First-principles data

With vdW-DF2, we obtain for monoclinic Au5V (space group P2/m, no. 10) (+1.5% biaxial strain in (001), no Poisson relaxation) a near-Fermi-level density of states (DOS, window half-width ≈ 0.4 eV) of 0.663 states/eV per atom and a max. atomic spin moment m_s of 2.357 Bohr magnetons. With r2SCAN, we obtain for trigonal F6KRhSr (space group P312, no. 149) a unit-cell edge length a of 5.843 Å, a unit cell dimension c of 5.045 Å, a crystal density of 3.825 g/cc, an average nearest-neighbor distance ⟨d_NN⟩ of 2.104 Å, a minimum first-shell distance around K of 2.508 Å and a maximum first-shell K–neighbour separation r_max of 2.508 Å. Calculations on rhombohedral Li4RaSb2 (space group R-3m, no. 166) with HSE06 yield an enthalpy of formation of -0.9 eV per atom. Calculations on monoclinic NbTe4W (space group Cm, no. 8) with rVV10 yield an incompressibility of 47 GPa. Calculations on triclinic Br5CaClRe (space group P1, no. 1) (in the unit cell of CaMnBr5Cl) with r2SCAN yield a net spin moment of 0.4 μB per atom. Calculations on tetragonal GeMoO8Y2 (space group I-4, no. 82) with PBEsol (remark: without LO-TO splitting) yield a highest phonon wavenumber at q = 0 (without LO–TO splitting) of 859 cm-1. Calculations on tetragonal CuMgPd2 (space group P4/mmm, no. 123) (in the unit cell of MgPtPd2) with r2SCAN yield an average nearest-neighbor distance ⟨d_NN⟩ of 2.772 Å and a mean bond length between the Cu site and its 12 nearest neighbours of 2.779 Å. In experiments on InO6Sr2Ta (P21/c), the band gap is 3.84 eV (powder, diffuse reflectance). With DD-r²SCANH+SOC, we obtain for monoclinic InO6Sr2Ta (space group C2/m, no. 12) a computed electronic band gap of 6.7 eV. Calculations on hexagonal N5Ru2Ta2V (space group P-6m2, no. 187) with PBEsol+DMFT yield a largest local d moment surviving at long times in the paramagnet of 0.325 Bohr magnetons, a largest unscreened (instantaneous) d-shell local moment of 1.681 Bohr magnetons and a quasiparticle mass enhancement of 1.244. Calculations on orthorhombic SSc3Se2 (space group Immm, no. 71) with PBEsol yield a near-Fermi-level density of states (DOS, window half-width ≈ 0.2 eV) of 0.524 states/eV per atom. With PBEsol, we obtain for tetragonal Mg2Pd (space group I4/mcm, no. 140) (remark: doubtful) a near-Fermi-level density of states (DOS, window half-width ≈ 0.2 eV) of 0.259 states/eV per atom. Calculations on monoclinic Cd2Hg2Se5Zn (space group Cm, no. 8) with PET-MAD-S 1.6 (machine-learned potential) yield a Voigt–Reuss–Hill shear modulus of 16.62 GPa, a Young's modulus (Voigt–Reuss–Hill average) of 44.84 GPa, a VRH Poisson's ratio of 0.349, a longitudinal wave velocity of the polycrystalline aggregate of 3.327 km s⁻¹, a polycrystalline shear wave velocity of 1.601 km s⁻¹ and a θ_D from elastic constants of 176.8 K. Calculations on trigonal AlGePS (space group P3m1, no. 156) with HSE06+D3(BJ) yield a V/N of 21 Å3/atom. With r2SCAN, we obtain for orthorhombic CdCu4O6Sr (space group Pmm2, no. 25) a lowest zone-centre optic mode frequency (negative when imaginary) of 54.07 cm-1. Calculations on trigonal ClI5P3Rh3 (space group P31m, no. 157) with r²SCAN+rVV10 (remark: doubtful: it includes the strain energy of another functional's geometry) yield an enthalpy of formation of -0.6 eV per atom. Calculations on RuPtP (space group F-43m) with BLYP yield an enthalpy of formation of -0.3 eV per atom.